At the LDA level, Hf3SnO8 (P-43m) shows a lattice constant a of 5.034 Å, a density of 10.18 g/cm³, a mean distance to the nearest neighbour of 2.041 Å, a shortest distance from O to its first shell of neighbours of 1.967 Å and a longest distance from O to its first shell of neighbours of 2.094 Å. According to PBE, SiO2 (P6222) (at 6 GPa) has a lattice constant a of 5.041 Å, a lattice constant c of 5.566 Å, a density of 2.443 g/cm³ and a mean distance to the nearest neighbour of 1.617 Å. Experiment gives SiO2 (β-quartz, P6222) at ambient pressure a density of 2.53 g/cm³ (high-temperature phase). Experiment gives SiO2 (β-quartz, P6422) at ambient pressure a = 4.99, c = 5.45 Å (high-temperature form). According to PBE, Cd3F2Br2Cl2 (Fmmm) (-0.5% uniaxial strain along [001]) has a lattice constant a of 8.624 Å, a lattice constant b of 10.82 Å, a lattice constant c of 11.52 Å, a density of 3.744 g/cm³, a mean distance to the nearest neighbour of 2.408 Å and a shortest distance from F to its first shell of neighbours of 2.156 Å. According to PBEsol, Cd4Hg2SeTe5 (P3m1) (-1.2% biaxial strain parallel to (0001)) has a lattice constant a of 4.499 Å, a lattice constant c of 22.51 Å, a density of 6.598 g/cm³, a mean distance to the nearest neighbour of 2.760 Å, a shortest distance from Se to its first shell of neighbours of 2.662 Å and a longest distance from Se to its first shell of neighbours of 2.698 Å. At the PBE level, SiGe (Imm2) (+2% biaxial strain parallel to (001)) shows a lattice constant a of 4.032 Å, a lattice constant b of 13.31 Å, a lattice constant c of 6.788 Å, a density of 3.672 g/cm³, a mean distance to the nearest neighbour of 2.428 Å and a shortest distance from Si to its first shell of neighbours of 2.421 Å. At the PBE+D3(BJ) level, VAsO5 (P-1) (+1% biaxial strain in the (001) plane) shows a lattice constant a of 5.972 Å, a lattice constant b of 6.404 Å, a lattice constant c of 6.586 Å, a density of 3.191 g/cm³, a mean distance to the nearest neighbour of 1.678 Å and a shortest distance from V to its first shell of neighbours of 1.562 Å. At the PBE+U level, LiCuVF6 (P321) shows a lattice constant a of 8.731 Å and a lattice constant c of 4.580 Å. According to r2SCAN, monoclinic silver orthovanadate (+1.5% biaxial strain parallel to (001)) has a lattice constant a of 10.22 Å, a lattice constant b of 5.062 Å, a lattice constant c of 10.08 Å, a density of 6.210 g/cm³, a mean distance to the nearest neighbour of 1.911 Å and a shortest distance from O to its first shell of neighbours of 1.720 Å. Measurements on Ag3VO4 (C2/c) find a = 10.176, b = 4.978, c = 10.214 Å (single crystal, 100 K, single-crystal X-ray diffraction, on the paper's own axes). At the rev-vdW-DF2 level, WSbI (P-6m2) shows a lattice constant a of 3.372 Å, a lattice constant c of 14.73 Å, a density of 9.898 g/cm³, a mean distance to the nearest neighbour of 2.808 Å, a shortest distance from W to its first shell of neighbours of 2.794 Å and a longest distance from W to its first shell of neighbours of 2.822 Å. At the PBE level, Ga2Al2P3As (Cm) ([001] axis strained uniaxially by +1.5%) shows a lattice constant a of 14.61 Å, a lattice constant b of 3.907 Å, a lattice constant c of 6.897 Å, a density of 3.455 g/cm³, a mean distance to the nearest neighbour of 2.401 Å and a shortest distance from Ga to its first shell of neighbours of 2.401 Å. At the PBE level, GeSi2N4 (P2_1/m) (-0.5% biaxial strain parallel to (100)) shows a lattice constant a of 7.801 Å, a lattice constant b of 2.968 Å, a lattice constant c of 7.780 Å, a density of 3.913 g/cm³, a mean distance to the nearest neighbour of 1.754 Å and a shortest distance from N to its first shell of neighbours of 1.737 Å. According to PBEsol, Ni4GeSi3 (P2_1) has a lattice constant a of 5.205 Å, a lattice constant b of 5.596 Å, a lattice constant c of 6.672 Å, a density of 6.694 g/cm³, a mean distance to the nearest neighbour of 2.279 Å and a β of the conventional cell of 90.02 °. According to PBE+D3(BJ), CdSn3O4 (P4mm) has a lattice constant a of 3.916 Å, a lattice constant c of 9.197 Å, a density of 6.271 g/cm³ and a mean distance to the nearest neighbour of 2.230 Å. According to PBE, SmV4P2 (P4_2/mnm) has a lattice constant a of 7.938 Å and a lattice constant c of 3.407 Å. At the PBEsol level, W3MoO12 (P4mm) shows a lattice constant a of 5.321 Å, a lattice constant c of 7.877 Å, a density of 6.251 g/cm³ and a mean distance to the nearest neighbour of 1.826 Å. According to r2SCAN, Sn3Ge2Si (Cm) has a lattice constant a of 14.23 Å, a lattice constant b of 4.291 Å, a lattice constant c of 6.097 Å, a density of 5.210 g/cm³, a mean distance to the nearest neighbour of 2.537 Å and a β of the conventional cell of 115.0 °.